Calculated properties

ordered Cd0.875Zn0.125S0.75Se0.25 (space group P3m1)
functional: TPSS
hole effective mass mh* harmonically averaged over directions: 0.432 mₑ

Pb3Sb2O8 (space group C2/m), (001)-plane biaxial strain: -1.5%
functional: r²SCAN+rVV10
calculated direct gap Eg,dir: 2.594 eV

Fe3Cu4 (space group R3), (10-10)-plane biaxial strain: +4.5%
functional: r2SCAN
density of states within about 0.2 eV of the Fermi energy: 0.611 states/eV per atom
spin polarisation near the Fermi level: -53.21 %
largest local magnetic moment (spin contribution): 2.947 Bohr magnetons

NbMoAlC (space group P-3m1)
functional: HSEsol
calculated bandgap: 0.00 eV

BaYb2NiO5 (space group Immm), +1.5% axial strain along [001] at fixed cross-section
functional: HSE06
remark: 4f levels left out
calculated bandgap: 3.43 eV

Pb3ZrTiSnO9 (space group Cm), -1.5% biaxial strain in the (010) plane, other dimensions held
functional: HSE06
calculated direct gap Eg,dir: 4.019 eV

ZnMnAsO (space group P4/nmm), spins up-down-up-down
functional: HSE06
largest local magnetic moment (spin contribution): 4.167 Bohr magnetons

VRuCoGa (space group P4mm)
functional: r2SCAN
volume per atom: 12.7 Å3/atom

PtAu15 (space group P-6m2)
functional: r2SCAN
density of states within about 0.4 eV of the Fermi energy: 0.309 states/eV per atom

bismuth niobate (space group Cmc21)
functional: MACE-MPA-0 (machine-learned potential)
volume per atom: 14.5 Å3/atom
experimental value: BiNbO4 (P-1): volume = 13.55 Å³/atom (diffraction)

Pb3Zn3SeTe5 (space group P2/m)
functional: PBEsol
volume per atom: 27.1 Å3/atom

La3V2O7 (space group I4/mmm)
functional: AM05+SOC
remark: not the ground state; doubtful: differences from other cells or methods may come from unequal k-meshes, smearings or other settings
largest local magnetic moment (spin contribution): 1.233 Bohr magnetons

Mg4IrNiIn2 (space group P-6m2)
functional: r2SCAN
density ρ: 6.347 g cm⁻³
average nearest-neighbor distance: 2.689 Å
length of lattice vector a: 4.560 Å
c: 8.394 Å
⟨d⟩ from the Ni site to its 11 NNs: 2.861 Å

BaEuAg2Cu2Ge4 (space group C222), +2% axial strain along [001] at fixed cross-section
functional: CHGNet 0.3.0 (machine-learned potential)
elastic strain energy: 1.609 meV/atom
uniaxial stress (+ tensile, − compressive): 1.171 GPa

CdSnS2 (space group Pmmm)
functional: r2SCAN
density of states within about 0.4 eV of the Fermi energy: 0.064 states/eV per atom

Co2Ag (space group I4/mcm), in the Co2Cu lattice
functional: PBEsol
average nearest-neighbor distance: 2.109 Å
⟨d⟩ from the Ag site to its 10 NNs: 2.392 Å

UFe2P2 (space group P4/nmm), (001)-plane biaxial strain: +1.5%
functional: PBEsol+SOC
density of states within about 0.2 eV of the Fermi energy: 1.293 states/eV per atom
largest local magnetic moment (spin contribution): 0.108 Bohr magnetons
largest magnitude of the atomic orbital moment μL: 0.142 Bohr magnetons

In2Ga3P4Sb (space group R3m), -1.5% uniaxial strain along [11-20]
functional: PET-MAD-S 1.6 (machine-learned potential)
volume per atom: 23.9 Å3/atom

Mn3IrRhSe8 (space group Cm), pressurized to 4 GPa
functional: LDA
remark: not the ground state
total magnetic moment per atom: 0.49 μB per atom

Ba4HgPb2 (space group R-3m)
functional: HSE06
calculated bandgap: 0.44 eV

ordered Hf0.5Zr0.25Ti0.25N (space group Pmmm)
functional: PBEsol
remark: without LO-TO splitting
maximum zone-center phonon frequency (no LO-TO splitting): 577 cm-1

Ni9BiSb2O3 (space group P-3m1), +3.6% [0001]/[1-100] shear strain
functional: PBEsol
remark: doubtful: a reported test of magnetic order or of stability may not show what is said of it
elastic strain energy: -0.062 meV/atom
τ_shear: -0.134 GPa

Ti3O (space group R32), at 8 GPa
functional: r2SCAN
length of lattice vector a: 5.061 Å
c: 28.21 Å
density ρ: 5.082 g cm⁻³
average nearest-neighbor distance: 2.045 Å
shortest bond length from O to its first coordination sphere: 2.044 Å
maximum first-shell O–neighbour separation r_max: 2.049 Å

Hf4InGe (space group Cmmm)
functional: r2SCAN
ΔEf: -0.28 eV atom⁻¹